Simulation summary

* AuBi2Sb (R-3m), (11-20) surface, 10.7 Å film: DFT-HSE06 work function 4.36 eV
* tungsten diphosphide (WP2) (C2/m, no. 12), Sn_P center (8-fold site), substituted fraction x = 1/24: WC density of states within about 0.4 eV of the Fermi level 0.338 states/eV per atom
* ZrSnSe4 (Pmn21), sheet, 1 layer: optB88-vdW formation energy -0.72 eV/atom
* trirutile MgBi2O6, Au_Mg center, substituted fraction x = 1/4: DFT-r2SCAN substitution energy 7.07 eV
* SrIr4Zn8 (C2/m, no. 12), neutral V_Ir center, 26-site supercell, all Δμ = 0 relative to the elemental phases: DFT-PBEsol formation energy 1.44 eV
* Sc3Ru2Ni (P4/mmm, no. 123), Fe_Ni center, substituted fraction x = 1/4: DFT-PBEsol substitution energy 1.37 eV
* SrPt2Zn4(100) surface (P4_2/mnm, no. 136), film thickness 11.5 Å: SevenNet-l3i5 (machine-learned potential) surface energy 1.05 J/m2
* Ca2PdRh3Ge2P2 (C2, no. 5): DFT-r2SCAN mean distance from Rh to its 4 nearest neighbours 2.420 Å, mean distance from Pd to its 4 nearest neighbours 2.462 Å
* ZrSnS3Se (Pmn2_1, no. 31), two-dimensional structure, 1L: HSE06+D3 mean distance to the nearest neighbour 2.570 Å, height between the outermost atoms 3.067 Å, lattice constant a 3.684 Å, lattice constant b 6.476 Å
* Sn2GeS2Se4 (C2/m, no. 12), Bi_Sn center, substituted fraction x = 1/6: rVV10 substitution energy 0.89 eV
* Ti5Ge2Si (Fmmm, no. 69), Bi_Si center, substituted fraction x = 1/4: r2SCAN+SOC density of states within about 0.4 eV of the Fermi level 0.998 states/eV per atom
* CeRhP (I4_1md, no. 109): PET-OMat-S (machine-learned potential) volume 19.3 Å³/atom
* TaWMo6 (P4/mmm, no. 123), neutral Ta_Mo center (site 3 of 3), periodic cell with 32 atoms: DFT-r2SCAN density of states within about 0.4 eV of the Fermi level 0.452 states/eV per atom
* MnBiS2Br (C2/m, no. 12): rev-vdW-DF2 (remark: not the ground state) largest spin moment on one atom 4.339 μB
* Sc4IrCu2Al(10-10) surface (R-3m, no. 166), film thickness 4.0 Å: DFT-PBEsol surface energy 1.65 J/m2
* La6As2P3Se (P-1), neutral H interstitial, 36-atom cell, from the pure elements: optB88-vdW (remark: doubtful: it includes the strain energy of another functional's geometry) formation energy 0.35 eV
* Ba4LiAg3Hf2S10 (P1, no. 1): DFT-PBEsol formation energy -1.50 eV/atom
* SC16 gallium monoarsenide, substitutional Br impurity at the As site, 1 in every 16 substituted: DFT-PBEsol substitution energy 0.20 eV
* KLiZnTe2 (I-4m2, no. 119): DFT-r2SCAN formation energy -1.01 eV/atom
* ordered GaTe0.5Se0.5 (Pnma, no. 62): rVV10 bulk modulus 27 GPa
* Cu3Nb2O8 (P-1, no. 2), W_Nb center, substituted fraction x = 1/4: DFT-PBEsol (remark: not the ground state) substitution energy 1.00 eV
* Mg2FeGa3(010) surface (Cmcm, no. 63), film thickness 8.5 Å: optPBE-vdW magnetic moment 0.30 μB/atom
* BaCa4Zn (P4/mmm, no. 123), neutral H_i center, periodic cell with 24 atoms: r2SCAN+SOC density of states within about 0.4 eV of the Fermi level 1.018 states/eV per atom
* Sn6SiO8 (I-4m2, no. 119), Pt_Sn center, substituted fraction x = 1/12: DFT-r2SCAN calculated widest gap near the Fermi level 0.499 eV, calculated gap between filled and empty levels 0.134 eV
* hexagonal gallium(III) sulfide (P6_1, no. 169): r2SCAN+D4 formation energy -0.89 eV/atom [experimental value: Ga2S3 (Cc): formation enthalpy -122.8 kcal/mol (298 K)]
* Nb2WSi6 (C222, no. 21): HSEsol bulk modulus 217 GPa
* Ir7Rh3(100) surface (C2/m, no. 12), film thickness 13.5 Å: DFT-PBEsol density of states within about 0.2 eV of the Fermi level 1.203 states/eV per atom
* reidite (ZrSiO4) (I41/a), Ir substituting for Zr, 1 in 8: DFT-HSE06 calculated gap between filled and empty levels 1.986 eV, net spin moment of the cell 1 μB, largest spin moment on one atom 0.595 μB
* Zr2Fe2Cu (C2/c, no. 15): OFR2 calculated band gap 0.00 eV
* full-Heusler TiFe2Si(110) surface, film thickness 4.0 Å: BEEF-vdW (remark: doubtful) surface energy 2.54 J/m2
* gallium selenide (GaSe) (C2/m, no. 12): PET-OMAD-S+D3(BJ) (machine-learned potential) volume 22.7 Å³/atom [experimental value: GaSe (P63/mmc): volume 24.24 Å³/atom (diffraction)]
* Bi2AsTe (R-3m, no. 166), neutral V_Bi center, periodic cell with 32 atoms: DFT-PBEsol density of states within about 0.4 eV of the Fermi level 0.446 states/eV per atom